Calculated properties

[r2SCAN+U] MoCrO3 in R-3: atomic volume = 11 Å³ per atom
[PBEsol] Pd4SbAs3 in P-6m2: atomic volume = 18 Å³ per atom
[r2SCAN] Co5In11 in P2/m: atomic volume = 20 Å³ per atom
[r2SCAN] SnTiZr4O12 in P21: atomic volume = 12 Å³ per atom
[r2SCAN] MgKP7 in P212121: atomic volume = 26 Å³ per atom
[r2SCAN] HfTm4N5 in I4/m: atomic volume = 13 Å³ per atom
[r2SCAN+D4] PtTe4 in R-3m: atomic volume = 27 Å³ per atom
[r2SCAN+rVV10] Na2SnCl4 in Fmm2: atomic volume = 26 Å³ per atom
[HSE06] Cu2YKB2S6 in P-3: atomic volume = 23 Å³ per atom
[r2SCAN] bismuth indate in R3c: atomic volume = 14 Å³ per atom; vs expt.: BiInO3 (Pna21): volume = 13.99 Å³/atom (diffraction)
[rev-vdW-DF2] In2Sb2B3N3Te6 in P3: atomic volume = 26 Å³ per atom
[r2SCAN+rVV10] AuS in P21/c: atomic volume = 21 Å³ per atom
[r2SCAN] CoNi2 in Pnma: atomic volume = 11 Å³ per atom
[r2SCAN+rVV10] MgSc4Te4Se in R3m: atomic volume = 24 Å³ per atom
[r2SCAN] Mo2YSiC in Cmcm: atomic volume = 16 Å³ per atom
[r2SCAN] Zn3CdMg2Sr3Sb6 in P31m: atomic volume = 29 Å³ per atom
[r2SCAN+rVV10] Ir4Os2Mo2TaLi3 in Immm: atomic volume = 14 Å³ per atom
[r2SCAN] BiSrNa in P-62m: atomic volume = 34 Å³ per atom
[r2SCAN] BaSrZn2O4 in Amm2: atomic volume = 15 Å³ per atom
[HSE06] InPtZrLi in F-43m: atomic volume = 17 Å³ per atom
[r2SCAN] YInN2 in Pna21: atomic volume = 17 Å³ per atom
[r2SCAN+D4] GeAsSe in Pnna: atomic volume = 26 Å³ per atom; vs expt.: volume = 24.94 Å³/atom (diffraction)
[PBE0] BaSr7Ga4Nb4O24 in P-4: atomic volume = 12 Å³ per atom
[r2SCAN] OsFeSi4 in Cmce: atomic volume = 13 Å³ per atom